Calculated properties

wurtzite BP, ε_biax = -1% in the (0001) plane by DFT-PBEsol => energy relative to the unstrained cell 3.524 meV/atom, mean in-plane stress, positive in tension -4.925 GPa
GaAl3As4 (space group P3m1) by DFT-PBE => calculated smallest direct gap 0.955 eV; vs lab value: Ga0.25Al0.75As (alloy, F-43m): smallest direct gap = 2.42 eV (300 K, Schottky barrier photoresponse)
AlBN2 (space group Pmc21) by PET-OMat-S (machine-learned potential) => energy of mixing from AlN and BN in the P63mc structure 247.8 meV/atom
fcc Ir (space group Fm-3m), at p = 4 GPa by DFT-PBEsol => lattice constant a 3.822 Å, density 22.88 g/cm³, mean distance to the nearest neighbour 2.702 Å, shortest distance from Ir to its first shell of neighbours 2.702 Å, longest distance from Ir to its first shell of neighbours 2.702 Å, change in volume -0.997 %; vs lab value: Ir (cubic, Fm-3m) at ambient pressure: density = 22.5 g/cm³; Ir (fcc, Fm-3m) at ambient pressure: a = 3.839 Å (synthetic)
hexagonal CdS, ε_biax = +0.5% in the (0001) plane by PET-OMat-S (machine-learned potential) => volume 26.3 Å³ per atom; vs lab value: unstrained CdS (P63mc): volume = 25.12 Å³/atom (diffraction)
InGaAlAs3 (space group Imm2) by DFT-PBEsol => hole mass (harmonic mean over directions) 0.086 m_e, shear modulus (Hill average) 35.12 GPa, Young's modulus (Hill average) 89.33 GPa, Poisson's ratio (Hill average) 0.272, Vickers hardness (empirical estimate) 5.304 GPa
TiMoCu2 (space group P4mm) by MACE-MPA-0 (machine-learned potential) (remark: without LO-TO splitting) => highest zone-center phonon 255 cm⁻¹
In2GaN3 (space group P-3m1) by DFT-PBEsol => bulk modulus 191 GPa
CdIrSi3 (space group I4mm) by PET-MAD-S 1.6 (machine-learned potential) => bulk modulus 124 GPa
zincblende BAs, ε_[001] = +1.6%, uniaxial by MACE-MPA-0 (machine-learned potential) => volume 13.9 Å³ per atom; vs lab value: unstrained BAs (F-43m): volume = 13.63 Å³/atom (diffraction)
Al2BP3 (space group I-4m2), ε_[100] = +0.5%, uniaxial by DFT-PBEsol => hole mass (harmonic mean over directions) 0.331 m_e, energy relative to the unstrained cell 0.209 meV/atom, uniaxial stress, positive in tension 0.796 GPa
rock-salt ScN (space group Fm-3m), at 6 GPa by PET-OMAD-S (machine-learned potential) => longitudinal speed of sound in a polycrystal 10.06 km/s, transverse speed of sound in a polycrystal 6.273 km/s, elastic Debye temperature 930.8 K; vs lab value: ScN (Fm-3m) at ambient pressure: Debye temperature = 721 K